1. NiNb [P4/mmm]: AM05 (remark: without LO-TO splitting) highest-frequency Γ mode without LO–TO splitting 242 cm^-1
2. AuSrF5 [P-1]: DFT (PBEsol) (remark: without LO-TO splitting) highest-frequency Γ mode without LO–TO splitting 583 cm^-1
3. Ga2AlInSb4 [Amm2]: DFT (PBEsol) θD from elastic constants 236.2 K
4. Al2TeSe [R3m]: PBEsol+D3 min. optical phonon freq. at Γ (imag. as negative) 54.47 cm^-1
5. InAl3BiAs3 [Pm]: DFT (PBEsol) volume 26.1 Å3/atom
6. AlGaTeS2 [Cmc21]: r²SCAN+D3(BJ) (remark: doubtful: the cell and its end members may not have kept one structure) enthalpy of mixing ΔH_mix from the Cmc21 end members GaAlS3 and GaAlTe3 68.85 meV/atom
7. CsRbAu2Cl2F4 [Cm]: AM05 computed electronic band gap 1.20 eV
8. orthorhombic CdP2, -1.5% uniaxial deformation along [010]: r²SCAN+D3(BJ) min. optical phonon freq. at Γ (imag. as negative) 57.39 cm^-1, ε∞ (isotropic average) 8.786, long-wavelength index of refraction (isotropic average) 2.964 [experiment: unstrained CdP2 (P43212): refractive index = 3.281 (single crystal, at 632.8 nm, along c, 293 K); unstrained CdP2 (tetragonal): electronic permittivity = 7.7 (single crystal, along c, 300 K, infrared reflectivity oscillator fit)]
9. Zn6AgPd2 [P-62m]: DFT (r2SCAN) near-Fermi-level density of states (DOS, window half-width ≈ 0.2 eV) 0.266 states/eV per atom
10. B4P2AsSb [R3m], at 6 GPa: hybrid DFT (HSE06) computed electronic band gap 0.80 eV
11. Al3As2Sb [P3m1]: DFT (LDA) volume 24.3 Å3/atom
12. PbAuSc [F-43m]: PET-MAD-S 1.6 (machine-learned potential) E_f -0.64 eV atom⁻¹